r2SCAN+D3(BJ) gives α-CF₄ (remark: doubtful: two programs disagree under rVV10) an atomic volume of 13 A^3/atom. Experiment gives it a volume of 13.32 Å³/atom (diffraction).

GGA-PBEsol gives UAs in P6₃/mmc an atomic volume of 29 A^3/atom. When UAs (Fm-3m) is measured, the volume is 23.96 Å³/atom (diffraction).

r²SCAN gives Ge₅Te₇ in C2/m an atomic volume of 28 A^3/atom.

r²SCAN gives Ag₂Cr₂O₇ in C2/m an atomic volume of 14 A^3/atom. Experiment gives Ag2Cr2O7 (P-1) a volume of 13.74 Å³/atom (diffraction).

LDA predicts that B2 PbTe (P = 3 GPa) has an atomic volume of 27 A^3/atom. Measurements on PbTe (Fm-3m) at ambient pressure find a volume of 33.36 Å³/atom (120 K, diffraction).

OFR2 gives Cu₂HgGeS₃Se in Cm an atomic volume of 20 A^3/atom.

GGA-PBEsol gives Ag2NiSiTe4 in I-42m an atomic volume of 27 A^3/atom.

GGA-PBEsol gives CoFe3N4 in Fmm2 an atomic volume of 9 A^3/atom.

PET-OMat-S (machine-learned potential) predicts that MnB₄ in Immm (biaxial ε∥ = +1.2%, (100) plane) has an atomic volume of 7 A^3/atom. Experimentally, unstrained MnB4 (C2/m) has a volume of 7.33 Å³/atom (diffraction).

HISS gives In₂BiS in P4/mmm an atomic volume of 26 A^3/atom.

GGA-PBEsol predicts that Ba3Ge4 in Immm has an atomic volume of 30 A^3/atom. Experimentally, Ba3Ge4 (Cmmm) has a volume of 31.12 Å³/atom (diffraction).

r²SCAN gives Sr2CaNP in Imma an atomic volume of 24 A^3/atom.

r2SCAN+D3(BJ) predicts that V2Sn3Se10 in C2/m has an atomic volume of 24 A^3/atom.

r²SCAN gives B1 PbSe (P = 2 GPa) an atomic volume of 28 A^3/atom. In the lab, PbSe (Fm-3m) at ambient pressure shows a volume of 28.67 Å³/atom (298 K, diffraction).

GGA-PBEsol predicts that GdSbO₄ in P2/c has an atomic volume of 13 A^3/atom.

HSE06 gives Sc₄IrAg₂Zn in R3̄m an atomic volume of 19 A^3/atom.

r²SCAN gives Fe2PdPtTe8 in C2/m (-1% biaxial strain in the (001) plane) (remark: doubtful: the run may have ended in a false, metastable or unconverged electronic or spin state) an atomic volume of 25 A^3/atom.

GGA-PBEsol gives BaSrAg₂PSb in Imm2 an atomic volume of 27 A^3/atom.

HSE06 gives CaIr₂Pb₇ in I4/mmm an atomic volume of 26 A^3/atom.

GGA-PBEsol predicts that Pt₅Ag₄ in I4/mmm has an atomic volume of 16 A^3/atom.

GFN1-xTB (tight binding) predicts that Pt₇Al in Fm3̄m (under uniaxial strain of +3% in the [111] direction) has an atomic volume of 16 A^3/atom.

GGA-PBEsol predicts that Ta3NbW2C3 in P3m1 (P3m1 order with 25% unlike pairs) has an atomic volume of 13 A^3/atom.

MACE-MPA-0 (machine-learned potential) gives RbNaCdTe₂ in P2/m an atomic volume of 38 A^3/atom.

GGA-PBEsol predicts that ScHf₃C₂S₂ in P3m1 has an atomic volume of 15 A^3/atom.

GGA-PBEsol gives CoNi in P4/nmm an atomic volume of 10 A^3/atom.

HSE06+D3 predicts that C₁₀H₂₂Cl₄Se₂Sn in C2/c (P = 0.5 GPa) has an atomic volume of 11 A^3/atom. When C10H22Cl4Se2Sn (C2/c) at ambient pressure is measured, the volume is 11.67 Å³/atom (120 K, diffraction).

r²SCAN predicts that BaCa₂Cd in Cmcm has an atomic volume of 41 A^3/atom.

HSE06 predicts that Ti₂Mn₂Rh₂AlGe in P4̄m2 has an atomic volume of 13 A^3/atom.

r²SCAN gives BAl₆P₂As₅ in Imm2 an atomic volume of 21 A^3/atom.

MACE-MPA-0 (machine-learned potential) predicts that VRh₂Ga in I4/mmm has an atomic volume of 14 A^3/atom.

r2SCAN+D3(BJ)-ATM gives Sc₃Ru₂Ga in P4/mmm (biaxial ε∥ = -2%, (001) plane) an atomic volume of 17 A^3/atom.

HSE06 gives La₄Pd₃Rh in P1̄ (biaxial ε∥ = +1%, (001) plane) an atomic volume of 25 A^3/atom.